Simulation summary

Formula; Space group; System; Theory; Remark; Result; measured
BaSn₂Te₃; P-1; -; GGA-PBEsol; -; "lattice parameter a 6.576 Å; lattice parameter b 8.015 Å; unit cell dimension c 9.155 Å; density 5.986 g/cc; average nearest-neighbour interatomic distance 3.173 Å; shortest nearest-neighbor distance 3.127 Å"; -
TaMo₃S₄Se₄; P1; As_Se (site 3 of 4), 1 in every 8 substituted; r²SCAN+D3(BJ); -; "lattice parameter a 3.286 Å; lattice parameter b 5.688 Å; unit cell dimension c 12.90 Å; doped-site bond distance d_avg, averaged over the 3 nearest neighbours 2.526 Å; per-atom volume change ΔV/V0 -0.908 %"; -
NaLa₂FeO₆; R-3; Zr_La, 1 in every 6 substituted; r²SCAN; -; "lattice parameter a 5.655 Å; unit cell dimension c 13.21 Å; per-atom volume change ΔV/V0 -0.433 %"; -
NaBaAgSnSe₄; I-4; Sr_Na, 1 in every 4 substituted; r²SCAN; -; "lattice parameter a 7.509 Å; unit cell dimension c 8.379 Å; doped-site bond distance d_avg, averaged over the 4 nearest neighbours 3.088 Å; per-atom volume change ΔV/V0 1.000 %"; -
Hf₅TiN₆; P2/m; Cl_N (site 4 of 4), 1 in every 12 substituted; r²SCAN; -; "lattice parameter a 5.577 Å; lattice parameter b 3.215 Å; unit cell dimension c 7.876 Å; doped-site bond distance d_avg, averaged over the 6 nearest neighbours 2.519 Å; per-atom volume change ΔV/V0 4.214 %"; -
MgCu8In3; Cm; -; r²SCAN; -; "lattice parameter a 8.588 Å; lattice parameter b 4.954 Å; unit cell dimension c 8.622 Å"; -
AuCu₂In; I-4m2; -; r²SCAN; -; "lattice parameter a 3.892 Å; unit cell dimension c 8.119 Å"; -
cubic BaNbO₃; -; -; r²SCAN; -; lattice parameter a 4.100 Å; a = 4.039 Å (diffraction)
SrCuAs; P6₃/mmc; -; r²SCAN; -; "lattice parameter a 4.246 Å; unit cell dimension c 8.570 Å"; a = 4.273 Å (X-ray diffraction)
Ti₂Ir₂Au; P4/mbm; Co_Ir, 1 in every 12 substituted; r²SCAN; -; "lattice parameter a 7.325 Å; unit cell dimension c 2.931 Å; doped-site bond distance d_avg, averaged over the 11 nearest neighbours 2.675 Å; per-atom volume change ΔV/V0 -1.053 %"; -
PtHg; -; thin (110)-oriented layer, film thickness ~8 Å; GGA-PBEsol; -; "lattice parameter a 3.880 Å; lattice parameter b 4.205 Å; average nearest-neighbour interatomic distance 2.791 Å; geometric thickness (center to center of the outermost atoms) 6.769 Å"; -
AuCuSn₂; R-3; Li_Cu (next to 1 Au, 1 Cu and 6 Sn), 1 in every 6 substituted; r²SCAN; -; "lattice parameter a 7.379 Å; unit cell dimension c 15.99 Å; doped-site bond distance d_avg, averaged over the 8 nearest neighbours 2.757 Å; per-atom volume change ΔV/V0 0.703 %"; -
Ti₈Ir₂Ga; C2/m; -; r²SCAN; -; "lattice parameter a 13.10 Å; lattice parameter b 4.439 Å; unit cell dimension c 6.911 Å; density 7.985 g/cc; average nearest-neighbour interatomic distance 2.647 Å; cell angle beta (conventional cell) 119.9 °"; -
Sr2NH; R-3m; -; HSE06; -; "lattice parameter a 3.800 Å; unit cell dimension c 18.98 Å; density 3.994 g/cc; average nearest-neighbour interatomic distance 2.644 Å; shortest nearest-neighbor distance 2.577 Å"; -
TaMoO₄; I4₁md; -; r²SCAN; -; "lattice parameter a 6.881 Å; unit cell dimension c 5.780 Å; density 8.274 g/cc; average nearest-neighbour interatomic distance 1.984 Å; shortest nearest-neighbor distance 1.936 Å"; -
Ba3NiSb2O9; P-3m1; Hf substituting for Sb, 1 in 4; r²SCAN; -; "lattice parameter a 5.764 Å; unit cell dimension c 7.092 Å; doped-site bond distance d_avg, averaged over the 6 nearest neighbours 2.079 Å; per-atom volume change ΔV/V0 0.266 %"; -
InAl₅PAs₅; P3m1; -; r²SCAN; -; "lattice parameter a 4.028 Å; unit cell dimension c 19.93 Å"; -
Co₃Si; P6₃/mmc; W_Co, 1 in every 18 substituted; r²SCAN; -; "lattice parameter a 4.946 Å; unit cell dimension c 3.950 Å; doped-site bond distance d_avg, averaged over the 12 nearest neighbours 2.506 Å; per-atom volume change ΔV/V0 3.131 %"; -
2H-MoS₂; -; Gd_Mo, 1 in every 8 substituted; rVV10; -; "lattice parameter a 3.303 Å; unit cell dimension c 12.29 Å; doped-site bond distance d_avg, averaged over the 6 nearest neighbours 2.630 Å; per-atom volume change ΔV/V0 4.438 %"; -
IrGe4; P3121; Zr substituting for Ir, 1 in 6; r²SCAN; -; "lattice parameter a 6.258 Å; unit cell dimension c 8.057 Å; doped-site bond distance d_avg, averaged over the 8 nearest neighbours 2.775 Å; per-atom volume change ΔV/V0 3.363 %"; -
Ba2LiOsO6; Fm-3m; -; r²SCAN; -; lattice parameter a 8.092 Å; a = 8.105 Å (diffraction)
monoclinic Y2O3; C2/m; Sr substituting for Y (site 2 of 3), 1 in 12; HSE06; -; "lattice parameter a 14.01 Å; lattice parameter b 3.546 Å; unit cell dimension c 8.639 Å; doped-site bond distance d_avg, averaged over the 7 nearest neighbours 2.542 Å; per-atom volume change ΔV/V0 2.473 %"; -
skutterudite PrRu₄As₁₂; -; Ir_Ru, 1 in every 8 substituted; GGA-PBEsol; -; "lattice parameter a 8.487 Å; doped-site bond distance d_avg, averaged over the 6 nearest neighbours 2.454 Å; per-atom volume change ΔV/V0 0.261 %"; -
Cu₃P₂O₈; R3; Si_P (site 2 of 2), 1 in every 4 substituted; r²SCAN; not the ground state; "lattice parameter a 7.554 Å; unit cell dimension c 9.281 Å; doped-site bond distance d_avg, averaged over the 4 nearest neighbours 1.637 Å; per-atom volume change ΔV/V0 -0.663 %"; -